Simulation summary

| Formula | Symmetry | Theory | Remark | Longitudinal wave speed c_L in a polycrystal [km s⁻¹] | Aggregate shear-wave velocity V_S [km s⁻¹] | Debye temperature Θ_D from the average sound velocity [K] | experiment |
|---|---|---|---|---|---|---|---|
| hafnium monosilicide | Fm-3m, No. 225 | DFT (r2SCAN) | - | 4.640 | 2.403 | 299.9 | - |
| PtMo3Nb3Ta | Pmmm, No. 47 | DFT (PBEsol) | - | 5.486 | 2.755 | 362.7 | - |
| CdCaCs2Br6 | Fm-3m, No. 225 | PET-MAD-S 1.6 (machine-learned potential) | - | 3.060 | 1.682 | 169.9 | - |
| MgZn3Te2SSe | Amm2 | DFT (PBEsol) | - | 4.157 | 2.138 | 243.0 | - |
| Rh5Cr | Cmmm, No. 65 | DFT (r2SCAN) | - | 6.201 | 3.625 | 501.2 | - |
| InGaBP3 | Cm | DFT (PBEsol) | - | 6.256 | 3.629 | 455.2 | - |
| V2ScYO8 | I-4m2, No. 119 | DFT (r2SCAN) | - | 7.518 | 3.758 | 539.7 | - |
| Au7PdCu | P312, No. 149 | DFT (PBEsol) | - | 3.494 | 1.290 | 172.3 | - |
| rock salt lanthanum phosphide | Fm-3m, No. 225 | DFT (r2SCAN) | - | 5.269 | 3.079 | 335.2 | - |
| Ni4RhW | F-43m, No. 216 | SevenNet-0 (machine-learned potential) | - | 5.431 | 2.631 | 386.1 | - |
| GaScZnSeS2Te | P1, No. 1 | DFT (PBEsol) | - | 3.261 | 1.676 | 190.8 | - |
| ZnPtV6 | Pm-3, No. 200 | MACE-MPA-0 (machine-learned potential) | - | 5.261 | 2.691 | 375.2 | - |
| BiPd4In4Sb3 | P-43m, No. 215 | MACE-MPA-0 (machine-learned potential) | - | 3.242 | 1.427 | 166.8 | - |
| TiY3O | Pm-3m, No. 221 | SevenNet-l3i5 (machine-learned potential) | - | 5.197 | 2.406 | 292.4 | - |
| TaNb2V3Mn6 | Cmmm | DFT (PBEsol) | doubtful: it relaxed to a cell whose proportions differ from the given one's by over 8% | 6.481 | 3.351 | 479.0 | - |
| MoZrHf2Si2 | Fmm2, No. 42 | DFT (PBEsol) | - | 5.626 | 3.320 | 424.6 | - |
| Zn7W | Fm-3m, No. 225 | PET-OMat-S (machine-learned potential) | - | 4.636 | 2.502 | 337.7 | - |
| SnZn4SiO8 | F-43m, No. 216 | PET-OMAD-S (machine-learned potential) | - | 6.126 | 2.642 | 404.1 | - |
| GaAlBa4Te8 | Pm, No. 6 | DFT (PBEsol) | - | 2.914 | 1.604 | 162.4 | - |
| ordered Al0.5In0.5P | Cm, No. 8 | DFT (PBEsol) | - | 5.813 | 3.162 | 370.9 | - |
| InB2AlP4 | Pm | DFT (PBEsol) | - | 6.952 | 4.004 | 517.0 | - |
| MnPt3Fe2 | C2/m, No. 12 | DFT (PBEsol) | not the ground state | 4.695 | 2.539 | 353.2 | - |
| lithium hydride | Fm-3m, No. 225 | PET-OMAD-S (machine-learned potential) | - | 10.17 | 6.667 | 1096 | longitudinal speed of sound = 10.67 km/s (polycrystal, 298 K, 6Li isotope, ultrasound), transverse speed of sound = 6.7 km/s (polycrystal, 298 K, 7Li isotope, shock waves), Debye temperature = 1135 K (from elastic constants, from ultrasonic elastic constants) |
| TaZrSi | Imma, No. 74 | DFT (PBEsol) | - | 5.450 | 3.020 | 386.2 | - |
| Al3P2As | Imm2, No. 44 | DFT (LDA) | - | 7.090 | 3.950 | 476.0 | - |
| MgAgAuY | F-43m, No. 216 | PET-OMat-S (machine-learned potential) | - | 3.247 | 1.196 | 146.2 | - |
| Hf3ZrIn2 | P-3m1 | hybrid DFT (HSE06) | - | 4.118 | 2.250 | 267.0 | - |
| SrPdCu4 | F-43m | SevenNet-0 (machine-learned potential) | - | 3.957 | 1.580 | 212.8 | - |
| Ba2SrCaSe4 | Cmmm | DFT (PBEsol) | - | 4.069 | 2.339 | 244.5 | - |
| ScK2SbTe3S | Pm, No. 6 | DFT (PBEsol) | - | 3.612 | 2.078 | 218.9 | - |
| AuAg3CsRbP2 | Cm, No. 8 | DFT (PBEsol) | - | 2.731 | 0.976 | 104.8 | - |
| Rh6Al2HfSc3 | Immm, No. 71 | DFT (PBEsol) | - | 5.457 | 2.715 | 365.6 | - |